formula  space group  case  observed  theory  remark  result
B2 PdTi  -  -  volume = 16.08 Å³/atom (diffraction)  r2SCAN meta-GGA  -  volume per atom 15.8 A^3/atom
LuPb2TaO6  R3  -  -  MACE-MPA-0 (machine-learned potential)  without LO-TO splitting  highest Γ-point phonon frequency 708 cm-1
Hf2ZrTiO8  P-42m  +0.75% biaxial strain in the (001) plane  -  GLLB-SC  -  calculated band-gap energy 5.74 eV
AlFe₃H  Pm3̄m, No. 221  moments aligned ferromagnetically  -  SCAN  doubtful: it includes the strain energy of another functional's geometry  E_f -0.20 eV/atom
CaPd2Ge2  I4/mmm  on the lattice of CaNi2Ge2  -  DFT (PBEsol)  -  D(E) averaged from about 0.2 eV below to about 0.2 eV above E_F 0.528 states/eV per atom; polarization-averaged intraband plasma energy 5.021 eV; bare in-plane plasma frequency ω_p,ab 4.716 eV; free-carrier plasma energy in the c direction 5.581 eV; mean ρ_0 × λ over crystal directions 10.84 10⁻¹⁶ Ω m²; ρ_0λ within the basal plane 10.78 10⁻¹⁶ Ω m²
TaLaBa₂S₆  Fm3̄m, No. 225  external pressure of 4 GPa  -  DFT (PBE)  -  volume per atom 26.5 A^3/atom
ordered Al₀.₅Ga₀.₅P  P4̄m2, No. 115  -2.25% [110] uniaxial strain  -  DFT-LDA  -  softest optical mode frequency at q = 0 (negative if unstable) 114.8 cm-1
Bi₂Ag₃Rb₃  P6̄m2, No. 187  with the lattice vectors of K₃Ag₃Bi₂  -  DFT (PBE)  -  calculated band-gap energy 0.00 eV
Bi₂Te  P4/nmm, No. 129  external pressure of 1.5 GPa  -  PBE+D3(BJ)  -  unit cell dimension a 3.873 Å; length of lattice vector c 11.62 Å; mass density 10.39 g/cm^3; average distance from each atom to its closest neighbor 3.219 Å; shortest center-to-vertex distance in the Te coordination polyhedron 3.181 Å; longest Te–neighbour distance in the first coordination sphere 3.181 Å
InScSe₂Te  -  two-dimensional crystal, with the lattice vectors of ScAsSe₂Te  -  DFT (PBE)  doubtful  E_vac − E_F 5.37 eV
TaAg3  Pm-3m  +3% uniaxial strain along [111]  -  PET-OMat-S (machine-learned potential)  -  volume per atom 18.4 A^3/atom
Nb₅C₆  P6₃/mcm, No. 193  -  -  PET-OMat-S (machine-learned potential)  -  c44 116.6 GPa; Poisson's ratio from the Hill-averaged bulk and shear moduli 0.276; v_L (polycrystal) 7.762 km/s; speed of sound (shear waves, polycrystal) 4.319 km/s; elastic Debye temperature θ_D 622.2 K
corundum-type divanadium trioxide  -  -  -  r2SCAN+rVV10  -  net magnetization 0.80 μB/atom
LaPb3  Pm-3m  -  -  DFT-LDA  -  D(E) averaged from about 0.2 eV below to about 0.2 eV above E_F 0.665 states/eV per atom
CuPdLi  Imma, No. 74  -  -  DFT (PBEsol)  -  softest optical mode frequency at q = 0 (negative if unstable) 28.19 cm-1
Be3Mn  Pm-3m  -  -  DFT-LDA  -  net magnetization 0.18 μB/atom